| crystal | space group | case | theory | remark | result | experiment |
|---|---|---|---|---|---|---|
| PtHgF6 | R-3m | - | PBEsol | doubtful | hole effective mass mh* harmonically averaged over directions 4.029 m₀ | - |
| In3P2As | Imm2 | - | MACE-MPA-0 (machine-learned potential) | without LO-TO splitting | highest-frequency Γ mode without LO–TO splitting 310 cm-1 | - |
| Cd4HgS5 | Imm2 | - | PBEsol | - | lattice constant a 4.129 Å; unit-cell parameter b 20.63 Å; c lattice constant 5.830 Å; crystal density 5.422 g/cm^3; mean NN distance 2.524 Å | Cd4HgS5 (phase not stated): density = 5.492 g/cm³ (orthorhombic, X-ray density from lattice parameters) |
| HfZnP2 | R3m | - | LAK | - | computed minimum direct band gap 1.980 eV | - |
| Li2PbNAs | P4/mmm | - | rSCAN | doubtful | softest optical mode frequency at q = 0 (negative if unstable) -28.12 cm-1 | - |
| HfAl2BaO6 | R32 | - | PBEsol | - | cell volume per atom 11 Å³ per atom | - |
| Li5PS4Cl2 | Amm2 | - | PET-MAD-S 1.6 (machine-learned potential) | - | formation energy per atom -1.4 eV/atom | - |
| TaReS3Se | P3m1 | - | PBE+D3(BJ) | - | magnetization M 0.0 μB per atom | - |
| TlSe-type InTlSe2 | - | - | r2SCAN | - | computed minimum direct band gap 1.038 eV | smallest direct gap = 1.36 eV (TlSe type, single crystal, forbidden direct transition, extrapolated to zero pressure, optical absorption) |
| SnGe2Si3N8 | C2 | - | PBEsol | - | computed minimum direct band gap 2.457 eV | - |
| Pb2SnSr | P4/mmm | at 1.5 GPa | PBEsol | - | cell volume per atom 28 Å³ per atom | - |
| AlScN2 | R-3m | +2% (11-20) biaxial strain | PBE | - | softest optical mode frequency at q = 0 (negative if unstable) 173.7 cm-1 | - |
| Sb | Pm-3m | - | PET-MAD-S 1.6 (machine-learned potential) | - | cell volume per atom 29 Å³ per atom | volume = 31.55 Å³/atom (diffraction) |
| MgPb2Se2Te | P-3m1 | - | r2SCAN | - | hole effective mass mh* harmonically averaged over directions 0.230 m₀ | - |
| NaPd2 | P6_3/mmc | +1.2% (0001) biaxial strain | PET-MAD-S 1.6 (machine-learned potential) | - | cell volume per atom 18 Å³ per atom | - |
| SrPbTi2O6 | I-42m | - | PBE | - | lattice constant a 5.586 Å; c lattice constant 7.927 Å; crystal density 6.533 g/cm^3; mean NN distance 2.124 Å; shortest Ti–X distance (X in the first shell) 1.980 Å; distance from titanium to the furthest atom in its first coordination sphere 1.982 Å | - |
| ZrTi3O8 | P-4m2 | with the lattice vectors of Hf3ZrO8 | PBE0 | - | computed minimum direct band gap 4.413 eV | - |
| Al2Ga2Sb3As | Fmm2 | - | PBEsol | - | crystal density 4.813 g/cm^3; mean NN distance 2.545 Å; lattice constant a 8.524 Å; unit-cell parameter b 8.525 Å; c lattice constant 12.03 Å; average distance from the Sb site to its 4 nearest neighbors 2.652 Å | - |
| HgBa2CuO4 | P4/mmm | +3% biaxial strain in the (001) plane | LDA | - | softest optical mode frequency at q = 0 (negative if unstable) 56.97 cm-1 | - |
| NbTaN2 | Imm2 | - | MACE-MPA-0 (machine-learned potential) | - | cell volume per atom 11 Å³ per atom | - |
| WSnO5 | I4mm | - | PBE | - | formation energy per atom -1.7 eV/atom | - |
| Al4GaInN6 | P3m1 | - | revPBE+D3(BJ) | - | computed bandgap energy 1.6 eV | - |
| HfPbO2S | Pmm2 | at 8 GPa | MACE-MPA-0 (machine-learned potential) | - | cell volume per atom 17 Å³ per atom | - |
| MgO | P6_3mc | - | PBE | - | cell volume per atom 12 Å³ per atom | MgO (Fm-3m): volume = 9.31 Å³/atom (296 K, diffraction) |